First-principles data

Q: What does RS-DDH give for Br substituting for I in SrHOI (C2/m) (25% Br)?
A: The theoretical largest Eg near the Fermi energy is 6.136 eV and the theoretical HOMO-LUMO gap is 6.136 eV.

Q: What does HSE06 give for a neutral Bi vacancy in Sc6PtBi2 (P31m) (27-atom cell, from the pure elements) (remark: doubtful: it includes the strain energy of another functional's geometry)?
A: The defect formation enthalpy ΔHf is 3.39 eV.

Task: estimate the SevenNet-l3i5 (machine-learned potential) result for SrAuZnSi2 (I-4m2) (remark: without LO-TO splitting).
Answer: highest Γ-point phonon frequency 335 1/cm

Task: estimate the r²SCAN+D3(BJ) result for the neutral point defect v_V (site 2 of 3) in HfV3O8 (Cm) (36-atom cell, from the pure elements) (remark: doubtful: it includes the strain energy of another functional's geometry).
Answer: defect formation enthalpy ΔHf 4.99 eV

Task: estimate the MS-B86bl result for the neutral point defect V_Pt (site 2 of 6) in Pt3Ag2 (P1) (30-atom cell, Pt-rich) (remark: doubtful: it includes the strain energy of another functional's geometry).
Answer: defect formation enthalpy ΔHf 1.37 eV

Task: estimate the GGA-PBEsol result for Al6S2OSe6 (Imm2).
Answer: cell volume per atom 23.3 A^3/atom

Task: estimate the rev-vdW-DF2 result for a neutral W vacancy (next to 4 Mo and 4 W) in W2Mo (Cmmm) (24-atom cell, W-rich) (remark: doubtful: it includes the strain energy of another functional's geometry).
Answer: defect formation enthalpy ΔHf 3.44 eV

Task: estimate the vdW-DF2 result for the neutral point defect V_La in BaLaTe2 (P63/mmc) (32-atom cell, from the pure elements) (remark: doubtful: it includes the strain energy of another functional's geometry).
Answer: defect formation enthalpy ΔHf 1.05 eV

Q: What does LDA give for NiCu2Al (P4/mmm)?
A: The DOS within ~0.4 eV of EF is 0.412 states/eV per atom.

Q: What does rVV10 give for La6Sn2NO (Fm-3m)?
A: The DOS within ~0.4 eV of EF is 0.803 states/eV per atom.

Task: estimate the vdW-DF2 result for In2GaAs2Sb (C2/m).
Answer: DOS within ~0.4 eV of EF 0.497 states/eV per atom

Q: What does r²SCAN give for the (010) CaPtSi surface (Pnma) (6.5 Å film)?
A: The average nearest-neighbor distance is 2.592 Å, the vertical distance between the film's topmost and bottommost nuclei is 4.738 Å and the minimum nearest-neighbour distance is 2.392 Å.

Q: What does GGA-PBEsol give for InNiO3 (R3c)?
A: The elastic stiffness c44 is 65.73 GPa, the highest spin magnetic moment among all atomic sites is 0.601 Bohr magnetons, the ν_VRH is 0.331, the polycrystalline P-wave velocity is 6.120 km s⁻¹, the polycrystalline transverse sound velocity is 3.076 km s⁻¹ and the elastic Debye temperature θD is 471.1 K.

Task: estimate the LDA result for a sheet of InGaSTe (R3m) (2 layers) (remark: doubtful).
Answer: E_vac − E_VBM 6.14 eV

Task: estimate the r²SCAN result for the neutral point defect V_S (site 2 of 3) in Pb6S5Te (C2/m) (36-atom cell).
Answer: mean radial displacement of the defect's first coordination shell (positive outward) -0.067 Å and maximum atomic displacement in the host lattice 0.367 Å

Task: estimate the PET-OMat-S (machine-learned potential) result for the neutral point defect As_P (site 2 of 2) in GaAl6P4As3 (Imm2) (28-atom cell, from the pure elements).
Answer: defect formation enthalpy ΔHf 0.31 eV

Task: estimate the rev-vdW-DF2 result for the neutral point defect V_Se (site 3 of 6) in TaW3S2Se6 (Pm) (24-atom cell, from the pure elements).
Answer: defect formation enthalpy ΔHf 2.63 eV

Task: estimate the OFR2 result for TiTa2Nb2C4 (Cm) (remark: doubtful: it includes the strain energy of another functional's geometry).
Answer: mixing energy relative to TiNb4C4 and TiTa4C4 in the I4/m structure -2.409 meV atom⁻¹

Task: estimate the PBEsol+DMFT result for ordered Ta0.5Nb0.5As (Pc) (remark: doubtful: differences from other cells or methods may come from unequal k-meshes, smearings or other settings).
Answer: quasiparticle mass renormalisation 1.048

Task: estimate the GGA-PBEsol result for the (100) surface of CdHg4Se4Te (I-4m2) (4.4 Å film).
Answer: CBM depth below vacuum 4.11 eV

Task: estimate the MGGAC result for the neutral point defect V_Ge in Hf2SnGeO8 (Pmmm) (48-atom cell).
Answer: total spin magnetic moment of the cell 3.991 Bohr magnetons and highest spin magnetic moment among all atomic sites 0.712 Bohr magnetons

Task: estimate the PET-OMat-S (machine-learned potential) result for MgCd2Ga (Cmcm).
Answer: max. Γ phonon freq. (computed cell) 178.0 1/cm

Q: What does PET-OMat-S (machine-learned potential) give for SrCa3Ir2Au2In8 (Cm)?
A: The formation energy from the elements is -0.49 eV per atom.

Q: What does r²SCAN give for the neutral point defect H_i in WPtCu (P4/nmm) (54-atom cell, from the pure elements)?
A: The defect formation enthalpy ΔHf is 0.31 eV.

Task: estimate the r²SCAN result for Cr-site vanadium (site 1 of 2) in trichromium dicarbide (Cr3C2) (Cmcm) (1 in 18).
Answer: substitutional energy -0.91 eV

Task: estimate the HSE06 result for the point defect Zr_W in V6WGe (Pm-3) (1 in 4).
Answer: substitutional energy 1.28 eV

Task: estimate the TM result for ordered In0.2Al0.8N (Imm2).
Answer: theoretical largest Eg near the Fermi energy 2.210 eV and theoretical HOMO-LUMO gap 2.210 eV
In experiments on In0.2Al0.8N (alloy, P63mc), the band gap is 4.44 eV (film, in the basal plane, 300 K, spectroscopic ellipsometry).

Q: What does r²SCAN+D4 give for the neutral point defect V_Si in a sheet of AlPSiS (48-atom cell)?
A: The total spin magnetic moment of the cell is 2 Bohr magnetons and the highest spin magnetic moment among all atomic sites is 0.199 Bohr magnetons.

Task: estimate the HISS result for the (11-20) MgTi5 surface (P-6m2) (4.4 Å film).
Answer: theoretical bandgap energy 0.00 eV

Task: estimate the HSE06 result for Sn3Si3N8 (Pm).
Answer: mixing energy relative to Si3N4 and Sn3N4 in the P63/m structure 132.7 meV atom⁻¹

Task: estimate the HSE06 result for TlFeSe2 (C2/m) (remark: not the ground state; doubtful).
Answer: theoretical bandgap energy 0.00 eV
In experiments on it, the band gap is 0.68 eV (electrical conductivity vs temperature).

Task: estimate the LDA result for a neutral Se vacancy (next to 1 Cd and 3 Zn) in Cd2Zn3SSe4 (C2) (40-atom cell, from the pure elements) (remark: doubtful: it includes the strain energy of another functional's geometry).
Answer: defect formation enthalpy ΔHf 4.00 eV